Simulation summary

| Compound | Space group | System | Theory | Remark | Result | experiment |
|---|---|---|---|---|---|---|
| PdAuSn8 | C222 | (010) surface, 11.6 Å film | PBEsol | doubtful | electronic density of states near the Fermi level (within about 0.2 eV) 0.452 states/eV per atom | - |
| trigonal ordered Mg0.5Zn0.5O(11-20) surface | #156 | 4.9 Å slab | r2SCAN | - | VBM depth below vacuum 5.8 eV | - |
| trigonal ScCuS2(11-20) surface | #156 | 5.6 Å slab | HSEsol | - | computed band gap E_g 1.9 eV | bulk ScCuS2 (P3m1): band gap = 1.8 eV (optical absorption) |
| orthorhombic ordered LiGaTe1.5Se0.5 | #42 | - | PET-OMat-S (machine-learned potential) | - | V/N 29 Å^3/atom | - |
| ZnTe | F-43m | (110) surface, 10.6 Å film | LDA | - | VBM depth below vacuum 5.3 eV | ionisation energy = 5.76 eV ((110) face) |
| hexagonal TiZr5N6 | #187 | - | TPSS | - | electronic density of states near the Fermi level (within about 0.4 eV) 0.298 states/eV per atom | - |
| trigonal CoPdNi(11-20) surface | #156 | 6.5 Å slab | PBEsol | - | electronic density of states near the Fermi level (within about 0.2 eV) 1.205 states/eV per atom; spin polarization near E_F -66.96 %; maximum local spin moment 1.971 Bohr magnetons | - |
| NiAs-type chromium monotelluride | #194 | - | LDA (VWN) | - | electronic density of states near the Fermi level (within about 0.4 eV) 0.618 states/eV per atom; spin polarization near E_F 48.89 %; maximum local spin moment 3.636 Bohr magnetons | ordered moment = 2.45 μB (NiAs type, for Cr) |